r2SCAN+rVV10 predicts that Rb2NbCl4F2 [C2/m] has a volume per atom of 25.2 Å³ per atom. r2SCAN meta-GGA predicts that Li3OF [R-3m] has a volume per atom of 8.6 Å³ per atom. r2SCAN meta-GGA gives Ga2Ru3W [P-3m1] a crystallographic density D_x of 12.41 g/cm³, an E_hull (compound itself excluded from the hull) of -8 meV atom⁻¹, an E_coh of 5.73 eV/atom and a density of states at the Fermi level of 0.026 per eV per atom. r2SCAN+U gives MnCsF4 [P4/n] (remark: the magnetic order is undecided) a site magnetic moment (max.) of 3.29 μB, a saturation magnetic polarisation J_s of 0.46 T and an energy change from FM to the most stable non-FM ordering of 0.0 meV per magnetic atom. In the lab, it shows an ordered moment of 4 μB (for Mn, 2.2 K, neutron powder diffraction). HSE06, with the vacuum from r2SCAN gives the PdK2As2 (0 1 0) surface [Cmcm] an ionization potential from the HSE06 hybrid functional of 2.45 eV and a depth of the HSE06 conduction band minimum below the vacuum level of 0.84 eV. r2SCAN meta-GGA predicts that ThCoN2 [P4/mmm] has a crystallographic density D_x of 10.54 g/cm³, an E_hull (compound itself excluded from the hull) of 21 meV atom⁻¹, an E_coh of 6.12 eV/atom and a density of states at the Fermi level of 0.55 per eV per atom. r2SCAN meta-GGA predicts that CrFeNi2 [P42/mmc] has a crystallographic density D_x of 8.18 g/cm³, an E_hull (compound itself excluded from the hull) of 92 meV atom⁻¹, an E_coh of 4.36 eV/atom and a density of states at the Fermi level of 0.69 per eV per atom. r2SCAN meta-GGA gives GdTlTe2 [R-3m] an E_form of -1.24 eV/atom.